Computed values

## rhombohedral KReBr$_{6}$ in R$\bar{3}$, -3% biaxial strain in the (0001) plane
revTPSS results
net magnetization: 0.25 μB per atom

## tetragonal HgMnSeTe in P$\bar{4}$m2
WC results
remark: not the ground state
net magnetization: 1.24 μB per atom

## trigonal Co$_{2}$Pd$_{7}$ in P$\bar{3}$1m
PBEsol+SOC results
net magnetization: 0.72 μB per atom

## orthorhombic FeCu$_{2}$ in Fmmm, +1.5% biaxial strain in the (001) plane, other dimensions held
r2SCAN results
remark: not the ground state
net magnetization: 0.00 μB per atom

## CrTiNbN3 in P3m1, +0.75% biaxial strain in the (10-10) plane
PBEsol results
net magnetization: 0.38 μB per atom

## MnFe11Co4Pd2Ni2 in I4mm
PBEsol results
net magnetization: 1.96 μB per atom

## hexagonal VScO$_{3}$ in P6$_{3}$/mmc
PBEsol results
net magnetization: 0.40 μB per atom

## rhombohedral NpCo$_{2}$ in R$\bar{3}$m
PBEsol results
net magnetization: 0.00 μB per atom

## Ti2CuAl3 in P63/mmc, +2.4% shear strain between [11-20] and [0001]
r2SCAN results
net magnetization: 0.28 μB per atom

## CaTiF5 in C2/c
PBEsol results
net magnetization: 0.14 μB per atom

## CeAu4ZnGa in P42/mmc
r2SCAN results
net magnetization: 0.14 μB per atom

## tetragonal LaMnNP in P4/nmm, spins alternating (001) planes
HSE06 results
net magnetization: 0.00 μB per atom

## monoclinic CrPtPdNi in P2/m
PBEsol results
net magnetization: 0.00 μB per atom

## tetragonal CrZn in P4/nmm, spins parallel
PBEsol results
net magnetization: 0.00 μB per atom

## tetragonal Fe$_{5}$RhPt$_{2}$ in I4/mmm, +2% biaxial strain in the (001) plane
r2SCAN results
net magnetization: 2.09 μB per atom

## Sr2FeO4 in I4/mmm, spins parallel
r2SCAN results
net magnetization: 0.53 μB per atom

## tetragonal Sc$_{5}$Co$_{4}$In in P4/mmm
PBEsol results
remark: doubtful
net magnetization: 0.12 μB per atom

## Nb3WFe2 in P4/mmm, spins alternating (100) planes
r2SCAN+SOC results
net magnetization: 0.00 μB per atom

## iron vanadate-IV
HSE06 results
net magnetization: 0.83 μB per atom

## cubic Mo$_{4}$CoRh in F$\bar{4}$3m
PBEsol results
net magnetization: 0.19 μB per atom

## cubic Rb$_{2}$RuI$_{6}$ in Fm$\bar{3}$m
r2SCAN results
net magnetization: 0.22 μB per atom

## tetragonal WCo$_{3}$CuAl$_{3}$ in P4mm
r2SCAN results
net magnetization: 0.56 μB per atom

## rhombohedral Zn$_{2}$CrAl$_{3}$O$_{8}$ in R$\bar{3}$m
MS-B86bl results
net magnetization: 0.21 μB per atom

## cubic WCo$_{7}$ in Fm$\bar{3}$m
HSE06 results
net magnetization: 1.69 μB per atom

## GdMnRuPb2 in I-4m2
r2SCAN results
net magnetization: 0.76 μB per atom

## PdCoPt4 in Pmmm
PBEsol results
net magnetization: 0.51 μB per atom

## tetragonal BaEuCu$_{2}$Se$_{2}$F$_{2}$ in P4mm, -1% biaxial strain in the (001) plane
PBEsol results
net magnetization: 0.87 μB per atom

## tetragonal O (oxygen) in P4$_{2}$/mnm
r2SCAN+D3(BJ)+SOC results
net magnetization: 1.00 μB per atom

## orthorhombic Mn$_{3}$Cu in Pmmn
mBEEF results
remark: doubtful
net magnetization: 0.78 μB per atom

## trigonal U$_{3}$O$_{8}$ (triuranium octoxide) in P$\bar{3}$1m, +5.4% shear strain between [1-100] and [11-20]
HSE06 results
net magnetization: 0.18 μB per atom

## orthorhombic CsUZrTe$_{5}$ in Pmma
PBEsol+D3(BJ)-ATM results
remark: doubtful
net magnetization: 0.21 μB per atom

## L10 CoPt, +4.5% biaxial strain in the (001) plane
rSCAN results
net magnetization: 1.26 μB per atom
lab value: unstrained CoPt (P4/mmm): net moment 1.2 μB/atom